Calculated properties

formula; space group; case; method; remark; result; expt.
tetragonal Pd₃Si; I4̄; -; PBEsol; -; formation energy -0.6 eV/atom; Pd3Si (Pnma): formation enthalpy -253 kJ/mol (298 K)
hexagonal BaRh₆Ge₄; P6̄m2; neutral Rh vacancy (5-fold site), 33-atom supercell; HSE12s; -; DOS near EF (about ±0.4 eV) 0.294 states/eV per atom; -
Fe3C; Pnma; -; PBEsol; -; "ρ 8.254 g/cm3; nearest-neighbor distance averaged over all atoms 1.948 angstrom; a 4.950 angstrom; unit cell dimension b 6.669 angstrom; c-axis length 4.377 angstrom; mean Fe–neighbor distance (2 nearest neighbors) 1.960 angstrom"; density 7694 kg/m³ (298 K), a = 5.084, b = 6.738, c = 4.514 Å (60 K, diffraction, on the paper's own axes)
tetragonal ZrTiGe; I4/mmm; Hf dopant on a Ti site, sublattice concentration 1/10; MACE-MPA-0 (machine-learned potential); -; energy of substitution 0.3 eV; -
monoclinic Au₅Cu₂; C2/c; (001) face, thickness t = 7.3 Å; r2SCAN+SOC; doubtful: the cells may differ in a second way, such as a distortion that only some of them made, so their differences needn't come from the stated change; vacuum work function 4.9 eV; -
tetragonal HfCrN; P4/nmm; (100) face, thickness t = 7.7 Å; PBEsol; doubtful; "nearest-neighbor distance averaged over all atoms 2.051 angstrom; slab thickness between the outermost nuclei 6.189 angstrom; shortest interatomic distance d_min 1.996 angstrom"; -
Cs2InCrI3Cl3; Fmm2; -; r2SCAN; -; total magnetic moment per atom 0.3 μB per atom; -
monoclinic W₂Mo₃S₉Se; Cm; free-standing 2D crystal, layer count 2; HISS+SOC; -; CBM effective mass 0.34 m_e; -
trigonal GaAl₃PAs₃; P3m1; neutral As vacancy (next to 3 Al and 1 Ga), 32-atom supercell; SCAN0; doubtful; "theoretical max. energy gap near EF 0.784 eV; total magnetization of the cell 0.500 μB; maximum atom-resolved spin moment 0.054 μB"; -
Cu6SnWSe8; F-43m; -; HSE06; -; "theoretical max. energy gap near EF 1.137 eV; theoretical occupied-unoccupied gap 1.137 eV"; -
tetragonal VPd₃Au₁₂; P4/mmm; neutral antisite vanadium on the Au sublattice (site 2 of 5), relative to the pure elements, supercell of 32 atoms; PBEsol; -; formation energy E_f -0.1 eV; -
AgAl; Fd-3m; (001) surface, 6.0 Å film; PBEsol; doubtful; DOS near EF (about ±0.2 eV) 0.343 states/eV per atom; -